Computed values

Q: What does HSE06@PBE give for ordered Ga1.5Al0.5O3 (space group Cm) (-0.5% biaxial strain in the (001) plane)?
A: The calculated band gap is 4.53 eV.
Measurements on Ga1.5Al0.5O3 (alloy, monoclinic beta, C2/m) find a band gap of 5.15 eV (film, XPS energy loss onset).

Task: estimate the PBE+D3(BJ) result for RbPb2I5 (space group I4/mcm) (+2.25% biaxial strain in the (110) plane).
Answer: calculated band gap 1.95 eV